DFT results

hexagonal VB2 was studied in revTPSS, where its elastic constant C33 equals 518 GPa, its elastic constant C44 equals 252 GPa and its elastic constant C66 equals 298 GPa.

rock-salt SrSe (space group Fm-3m) was studied in r2SCANh, where its elastic constant C33 equals 105 GPa, its elastic constant C44 equals 23.3 GPa and its elastic constant C66 equals 23.3 GPa.

Within revPBE+D3, gamma-CuI (space group F-43m) is found to have an elastic constant C33 of 58.2 GPa, an elastic constant C44 of 20.2 GPa and an elastic constant C66 of 20.2 GPa. In experiments on it, the C44 is 18.2 GPa (sphalerite).

Within AM05, hexagonal HfB2 is found to have an elastic constant C33 of 481 GPa, an elastic constant C44 of 282 GPa and an elastic constant C66 of 281 GPa.

gamma-TiAl was studied in GGA-PBE, where its elastic constant C33 equals 170 GPa, its elastic constant C44 equals 112 GPa and its elastic constant C66 equals 41.4 GPa.

Within r2SCAN0, smithsonite (ZnCO3) is found to have an elastic constant C33 of 174 GPa, an elastic constant C44 of 49.1 GPa and an elastic constant C66 of 80.4 GPa.

Within B3LYP, KF (space group Fm-3m) is found to have an elastic constant C33 of 64.4 GPa, an elastic constant C44 of 14.5 GPa and an elastic constant C66 of 14.5 GPa. As measured, KF (Fm-3m) has a C44 of 12.5 GPa (single crystal, 300 K).

Within revPBE, rock-salt YbS is found to have an elastic constant C33 of 142 GPa, an elastic constant C44 of 36.7 GPa and an elastic constant C66 of 36.7 GPa.

Within revTPSS, A15 Cr3Si is found to have an elastic constant C33 of 536 GPa, an elastic constant C44 of 155 GPa and an elastic constant C66 of 155 GPa. Experiment gives it a C44 of 128.7 GPa (single crystal, ultrasonic wave speeds).

Within RPBE, Cr (space group Im-3m) is found to have an elastic constant C33 of 367 GPa, an elastic constant C44 of 93.6 GPa and an elastic constant C66 of 93.6 GPa. Experiment gives it a C44 of 99 GPa (bcc, 298 K).

Zr2SnC MAX phase (space group P6_3/mmc) was studied in LAK, where its elastic constant C33 equals 244 GPa, its elastic constant C44 equals 93.9 GPa and its elastic constant C66 equals 81.4 GPa.

Fe3Al (space group Fm-3m) was studied in revPBE+D3, where its elastic constant C33 equals 235 GPa, its elastic constant C44 equals 163 GPa and its elastic constant C66 equals 163 GPa. Experiment gives it a C44 of 138 GPa (sound velocities).

rock-salt EuSe was studied in vdW-DF2, where its elastic constant C33 equals 99.2 GPa, its elastic constant C44 equals 21.4 GPa and its elastic constant C66 equals 21.4 GPa. Experiment gives EuSe (Fm-3m) a C44 of 22.8 GPa (cubic, 77 K).

Re2C (space group P6_3/mmc) was studied in GGA-PBEsol, where its elastic constant C33 equals 992 GPa, its elastic constant C44 equals 270 GPa and its elastic constant C66 equals 265 GPa.

Within BLYP, beta-AgI (space group P6_3mc) is found to have an elastic constant C33 of 33.6 GPa, an elastic constant C44 of 5.3 GPa and an elastic constant C66 of 5.8 GPa. In experiments on it, the C33 is 35.4 GPa (wurtzite, 298 K), the C44 is 3.73 GPa (β, single crystal, 298 K, constant electric field) and the C66 is 3.99 GPa (wurtzite, 298 K).

Within r2SCAN+rVV10, zircon DyVO4 is found to have an elastic constant C33 of 338 GPa, an elastic constant C44 of 50.3 GPa and an elastic constant C66 of 17.1 GPa. In experiments on DyVO4 (I41/amd), the C66 is 15 GPa.

Within PBE0, cubic PbF2 is found to have an elastic constant C33 of 110 GPa, an elastic constant C44 of 22.9 GPa and an elastic constant C66 of 22.9 GPa. Measurements on it find a C44 of 24.54 GPa (fluorite, single crystal).

diamond cubic Si (space group Fd-3m) was studied in HSEsol, where its elastic constant C33 equals 171 GPa, its elastic constant C44 equals 81.2 GPa and its elastic constant C66 equals 81.2 GPa. Measurements on it find a C33 of 165.7 GPa (single crystal, literature standard; sample axes, axes 1 and 2 not cube axes) and a C44 of 80 GPa (cubic).

Within PBE0, cubic perovskite SrTiO3 is found to have an elastic constant C33 of 358 GPa, an elastic constant C44 of 127 GPa and an elastic constant C66 of 127 GPa. Experimentally, it has a C44 of 121.5 GPa (single crystal, 300 K).

Within OFR2, Au is found to have an elastic constant C33 of 181 GPa, an elastic constant C44 of 27.9 GPa and an elastic constant C66 of 27.9 GPa. In the lab, it shows a C44 of 42 GPa (fcc).

hcp Hf (space group P63/mmc) was studied in r2SCANh, where its elastic constant C33 equals 212 GPa, its elastic constant C44 equals 70.9 GPa and its elastic constant C66 equals 67.6 GPa. When it is measured, the C33 is 196.9 GPa (single crystal, 298 K), the C44 is 55.7 GPa (hexagonal, single crystal, 293 K) and the C66 is 55.1 GPa (hcp, single crystal, 173 K, contains 4.1 mass% Zr).

Within BLYP, pyrite FeS2 (space group Pa-3) is found to have an elastic constant C33 of 318 GPa, an elastic constant C44 of 94.4 GPa and an elastic constant C66 of 94.4 GPa. As measured, it has a C44 of 109.4 GPa (pyrite, single crystal, 298 K).

Within r2SCANh, AlB2-type MgB2 (space group P6/mmm) is found to have an elastic constant C33 of 283 GPa, an elastic constant C44 of 79.6 GPa and an elastic constant C66 of 190 GPa.

Within AM05, matlockite-type BaClF is found to have an elastic constant C33 of 60.1 GPa, an elastic constant C44 of 19.3 GPa and an elastic constant C66 of 21.3 GPa. In the lab, it shows a C33 of 65.6 GPa (sound velocities), a C44 of 20.4 GPa (sound velocities) and a C66 of 23.8 GPa (sound velocities).

Within revPBE+D3, rutile GeO2 (space group P42/mnm) is found to have an elastic constant C33 of 511 GPa, an elastic constant C44 of 138 GPa and an elastic constant C66 of 243 GPa. Experiment gives it a C33 of 599.4 GPa (rutile structure, 298 K), a C44 of 161.5 GPa (single crystal, ultrasonics) and a C66 of 258.4 GPa (rutile structure, 298 K).

Within r2SCAN+D3, zircon (ZrSiO4) is found to have an elastic constant C33 of 484 GPa, an elastic constant C44 of 111 GPa and an elastic constant C66 of 48.7 GPa. Measurements on it find a C33 of 490 GPa (ultrasonic pulse superposition and phase comparison), a C44 of 113.6 GPa (zircon, single crystal, set iii of three) and a C66 of 48.5 GPa (zircon, single crystal, nonmetamict).

Within B3LYP, GaAs is found to have an elastic constant C33 of 106 GPa, an elastic constant C44 of 56.8 GPa and an elastic constant C66 of 56.8 GPa. As measured, GaAs (F-43m) has a C44 of 59 GPa (zincblende).

Within AM05, half-Heusler TiCoSb (space group F-43m) is found to have an elastic constant C33 of 288 GPa, an elastic constant C44 of 73.8 GPa and an elastic constant C66 of 73.8 GPa.

orthorhombic SmAlO3 was studied in HSE, where its elastic constant C33 equals 402 GPa, its elastic constant C44 equals 150 GPa and its elastic constant C66 equals 156 GPa.

NaLiHSiB3O8 (space group P21/c) was studied in HSEsol, where its elastic constant C33 equals 131 GPa, its elastic constant C44 equals 35.1 GPa and its elastic constant C66 equals 30.4 GPa.

tetragonal TlInSe2 (space group I4/mcm) was studied in vdW-DF3-opt2, where its elastic constant C33 equals 76.4 GPa, its elastic constant C44 equals 13.3 GPa and its elastic constant C66 equals 12.3 GPa. When it is measured, the C33 is 83.54 GPa (single crystal, ultrasonic pulse-echo overlap), the C44 is 11.88 GPa (single crystal, ultrasonic pulse-echo overlap) and the C66 is 11.24 GPa (single crystal, ultrasonic pulse-echo overlap).

Within BEEF-vdW, ScAlO3 perovskite is found to have an elastic constant C33 of 376 GPa, an elastic constant C44 of 113 GPa and an elastic constant C66 of 146 GPa.